Within r2SCAN, the (116) surface of ScPt5Al2 (space group I4/mmm) is found to have an electron work function of 4.7 eV.
TlDy$_{3}$Te$_{2}$ (space group C2/m) was studied in r2SCAN, where its bulk modulus K equals 58 GPa.
As measured, LiGaS2 (Pna21) has a thermal conductivity of 9.108 W/(m K) (along b, 296.7 K, laser flash). LiGaS2 (space group Pna21) (temperature: 300) was studied in PBEsol, where its maximum directional κ$_{lat}$ at T = 300 K from the phonon BTE with PBEsol force constants equals 10.69 W/m-K, its PBEsol-BTE mean phonon thermal conductivity at 300 K neglecting phonon-isotope scattering equals 9.71 W/m-K, its τ$_{4ph}$⁻¹/τ$_{tot}$⁻¹ of heat-carrying modes (300 K, BTE, PBEsol) equals 12.6 %, its phonon mean free path at 50% cumulative lattice thermal conductivity at 300 K (BTE, PBEsol) equals 84.0 nm, its κ$_{L}$ along a at 300 K (PBEsol, phonon BTE) equals 9.20 W/m-K and its PBEsol phonon thermal conductivity in the b direction at 300 K from Boltzmann transport theory equals 8.73 W/m-K.
Within HSE06, CaBe$_{2}$N$_{2}$ (space group I4/mcm) is found to have a theoretical direct band gap of 3.86 eV.
SrPtZn (space group Pnma) was studied in r2SCAN, where its rms group velocity of electrons at the Fermi energy equals 6.84 10⁵ m/s, its plasma frequency along the a axis equals 3.76 eV, its b-axis plasma energy ħω_p equals 4.58 eV and its unscreened plasma frequency along c equals 3.97 eV.
Within r2SCAN+U, Dy$_{2}$VO$_{5}$ (space group Pnma) (remark: 4f moments left out) is found to have a total magnetic moment per atom of 0.0 μB per atom.
MgHg$_{2}$Te$_{3}$ (space group Cc) was studied in Boltzmann equation in r2SCAN+rVV10, where its max-to-min anisotropy ratio of the phonon thermal conductivity at 300 K from r²SCAN BTE calculations equals 1.25, its lowest principal lattice thermal conductivity at 300 K from the phonon Boltzmann equation with r2SCAN force constants equals 0.40 W/m-K, its mean ratio of phonon line width to phonon frequency at 300 K (DFT-BTE, r2SCAN) equals 7.57 % and its directionally averaged lattice thermal conductivity κ$_{L}$ at 300 K from the r2SCAN phonon BTE equals 0.44 W/m-K.
Within r2SCAN, the (110) surface of tetragonal TlInTe2 (space group I4/mcm) (remark: may be polar) is found to have a surface energy γ of 0.5 J/m².
Within r2SCAN, CeFe2Al8 (space group Pbam) is found to have a bulk modulus K of 92 GPa.
Na$_{3}$Ag$_{3}$W$_{2}$O$_{6}$F$_{6}$ (space group R-3) was studied in r2SCAN, where its theoretical energy gap equals 2.8 eV.
Within HSE06, Ag$_{2}$CuAsO$_{4}$ (space group P1) is found to have a theoretical direct band gap of 1.66 eV, a theoretical band gap including spin-orbit coupling of 1.12 eV, a calculated density of 6.12 g/cc and a formation energy ΔE$_{cp}$ relative to the most competing phases of 93 meV atom⁻¹.
Within HSE06, Cd$_{3}$Zr$_{2}$O$_{7}$ (space group Cmc2$_{1}$) is found to have a theoretical energy gap of 3.6 eV.
Within r2SCAN+rVV10, CaPt$_{3}$Ge (space group P4mm) is found to have a G-modulus of 55 GPa and an elastic modulus (E) of 148 GPa.
MgCd4Te5 (space group I-4m2) was studied in r2SCAN+rVV10, where its calculated density equals 5.37 g/cc, its formation energy ΔE$_{cp}$ relative to the most competing phases equals 1 meV atom⁻¹ and its cohesive energy equals 2.58 eV/atom.
Within r2SCAN, HoNiC$_{2}$ (space group Amm2) is found to have a middle principal plasma frequency normalised by the highest of 0.54, a planar-surface α$_{s}$ of 57 %, a visible light transmittance of a film 200 nm thick of 0.00 %, a −ε′/ε″ (555 nm) of 0.00, a spectral reflectance at 555 nm of 40 % and a polarization-dependent reflectance difference (555 nm) of 26 points.
Sc3Mg2Pd3 (space group P4/mmm) was studied in r2SCAN, where its heat of formation equals -0.6 eV/atom.